## TiB (Pnma)
DFT (LDA) results
volume: 10.2 Å³/atom
expt.: volume = 10.67 Å³/atom (diffraction)

## SbAlO3 (R3m)
vdW-DF3-opt2 results
volume: 11.4 Å³/atom

## Cs2Cu2Cl2IBr (Amm2), +1.5% uniaxial strain along [001]
hybrid DFT (HSE06) results
longest distance from Cs to its first shell of neighbours: 3.520 Å
mean transverse strain: -0.504 %

## Cd2Be3STe4 (R3m)
PET-MAD-S 1.6+D3(BJ) (machine-learned potential) results
formation energy: -0.50 eV/atom

## Pd3CuAu2In6 (R-3)
SevenNet-l3i5 (machine-learned potential) results
lowest optical phonon at the zone centre (negative if imaginary): 27.54 cm⁻¹

## Hg7S3Te4 (Imm2)
MACE-MPA-0 (machine-learned potential) results
lowest optical phonon at the zone centre (negative if imaginary): 16.68 cm⁻¹

## wurtzite-derived Mg2PN3, +2% biaxial (100) strain at constant perpendicular cell length
DFT-PBEsol results
remark: without LO-TO splitting
highest zone-center phonon frequency: 957 cm-1

## CoIrGe2 (Pmn21), uniaxial [010] strain of -2%
DFT (r2SCAN) results
density of states within about 0.2 eV of the Fermi level: 0.695 states/eV per atom
energy relative to the unstrained cell: 3.201 meV/atom
uniaxial stress, positive in tension: -3.608 GPa

## Cu2MnGeSe4 (I-42m)
vdW-DF2 results
formation energy: -0.33 eV/atom

## Mg2ZrO4 (Imma)
HISS+SOC results
theoretical smallest direct gap: 6.382 eV

## Cs2CaBrClI2 (Immm)
DFT (LDA) results
mean electron effective mass: 0.32 m_e

## KLa2FeO6 (R-3)
DFT-PBEsol results
lattice constant a: 6.017 Å
lattice constant c: 13.33 Å
density: 5.587 g/cm³
mean distance to the nearest neighbour: 2.023 Å

## Y2AgO2 (I4/mmm)
MS0 results
density of states within about 0.2 eV of the Fermi level: 0.177 states/eV per atom

## Cd5Se3Te2 (Imm2), +1.6% biaxial strain in the (010) plane
hybrid DFT (HSE06) results
lattice constant a: 4.536 Å
lattice constant b: 22.01 Å
lattice constant c: 6.403 Å
density: 5.477 g/cm³
mean distance to the nearest neighbour: 2.710 Å
shortest distance from Cd to its first shell of neighbours: 2.676 Å

## Ti2V3 (Fmmm)
DFT (r2SCAN) results
remark: without LO-TO splitting
highest zone-center phonon frequency: 251 cm-1

## Mo2SSeTe2 (R3m), +1.2% equibiaxial strain in (0001)
hybrid DFT (HSE06) results
theoretical band gap: 0.66 eV

## CsIn4Br5 (I4/m), using the CsIn4I5 cell parameters
hybrid DFT (HSE06) results
theoretical smallest direct gap: 3.165 eV

## GaAl2N3 (I-4m2), -1% equibiaxial strain in (001)
DFT-PBEsol results
mean electron effective mass: 0.38 m_e

## dititanium carbide (P-3m1)
rMS-RPBEl results
remark: doubtful: it includes the strain energy of another functional's geometry
energy relative to the Fd-3m structure: 43.16 meV/atom

## PbSn3Se4 (Cmmm)
DFT (r2SCAN) results
formation energy: -0.47 eV/atom

## Rh3Sn (Pm-3m), using the Ni3Sn cell parameters
TPSS results
density of states within about 0.2 eV of the Fermi level: 0.742 states/eV per atom
mean Fermi velocity: 4.249 10⁵ m/s

## Pt6SnPb5 (R32), -2.25% equibiaxial strain in (0001)
hybrid DFT (HSE06) results
volume: 21.0 Å³/atom

## Sn3S3Se2Te (R3)
rVV10 results
formation energy: -0.33 eV/atom

## β-gold monoselenide (C2/m)
r²SCAN+D3(BJ) results
shortest distance from Se to its first shell of neighbours: 2.429 Å
longest distance from Se to its first shell of neighbours: 2.498 Å